Q: What does DFT-r2SCAN give for MgZrO3 (R-3)?
A: The highest infrared-active longitudinal optical mode frequency is 738 1/cm.

Task: estimate the DFT-r2SCAN result for La3BiO3 (C2/m).
Answer: one-dimensional rms displacement of La atoms at 298 K 0.084 Å, one-dimensional rms displacement of Bi atoms at 298 K 0.094 Å and one-dimensional rms displacement of O atoms at 298 K 0.101 Å

Q: What does DFT-r2SCAN give for YCu2InO4 (P-3m1)?
A: The one-dimensional rms displacement of Y atoms at 0 K is 0.038 Å, the one-dimensional rms displacement of Cu atoms at 0 K is 0.050 Å, the one-dimensional rms displacement of In atoms at 0 K is 0.035 Å and the one-dimensional rms displacement of O atoms at 0 K is 0.054 Å.

Q: What does DFT-HSE06 give for tellurium dioxide (Fdd2)?
A: The high-frequency relative permittivity is 4.21, the optical index n is 2.05, the n_max − n_min is 0.429, the R (below E_g) is 0.119 and the α_e is 5.91 Å³ per formula unit.
In experiments on TeO2 (alpha, tetragonal paratellurite, P41212), the electronic permittivity is 5.38 (single crystal, along c, 300 K, FT-IR reflectance). In experiments on TeO2 (paratellurite, P41212), the refractive index is 2.41 (single crystal). In experiments on TeO2 (tellurite, Pbca), the size of the birefringence is 0.35 (single crystal, at 671 nm).

Task: estimate the r2SCAN+U result for SrLaCrO4 (I4mm).
Answer: Sr-projected mean phonon frequency 148 1/cm, La-projected mean phonon frequency 134 1/cm, Cr-projected mean phonon frequency 334 1/cm and O-projected mean phonon frequency 384 1/cm

Task: estimate the DFT-r2SCAN result for Sr2CaPtO6 (P2_1/c) (at 300 K).
Answer: 50% thermal conductivity accumulation frequency 53 1/cm and 90% thermal conductivity accumulation frequency 132 1/cm

Task: estimate the r2SCAN+U result for Ca2FeSbO6 (P2_1/c) (at 600 K).
Answer: single-grain lattice thermal conductivity κ_l (a axis, 100 nm grain) 2.8 W/m-K, intragranular κ_lat along the b axis (grain size 100 nm) 2.7 W/m-K and c-axis lattice thermal conductivity of a single 100 nm grain 2.9 W/m-K

Task: estimate the DFT-r2SCAN result for γ-barium metaphosphate (remark: without LO-TO splitting).
Answer: highest phonon wavenumber at q = 0 (without LO–TO splitting) 1297 1/cm

Task: estimate the r2SCAN+rVV10 result for cadmium phosphorus triselenide (R-3).
Answer: root-mean-square displacement of cadmium along the c axis at 298 K 0.201 Å, rms thermal displacement of Cd atoms normal to the c axis at 298 K 0.125 Å, root-mean-square displacement of phosphorus along the c axis at 298 K 0.139 Å, rms thermal displacement of P atoms normal to the c axis at 298 K 0.094 Å, root-mean-square displacement of selenium along the c axis at 298 K 0.152 Å and rms thermal displacement of Se atoms normal to the c axis at 298 K 0.116 Å

Task: estimate the r2SCAN+U result for BiCoO(PO4) (P21/c) (at 300 K).
Answer: single-grain lattice thermal conductivity κ_l (a axis, 100 nm grain) 1.7 W/m-K, intragranular κ_lat along the b axis (grain size 100 nm) 1.6 W/m-K and c-axis lattice thermal conductivity of a single 100 nm grain 1.8 W/m-K

Task: estimate the DFT-r2SCAN result for the Te 3d XPS peak of tetradymite Bi2Te2S (reference: NiTe2, in space group 164).
Answer: core-level binding energy referenced to the VBM 572.08 eV, core-level shift -0.54 eV, initial-state BE shift -0.99 eV and core-level shift due to final-state effects 0.45 eV

Task: estimate the DFT-r2SCAN result for Zn2SnSiAs4 (I-42m).
Answer: mean on-site force constant Φ_ii of Zn 110 N/m, mean on-site force constant Φ_ii of Sn 159 N/m, mean on-site force constant Φ_ii of Si 197 N/m and mean on-site force constant Φ_ii of As 167 N/m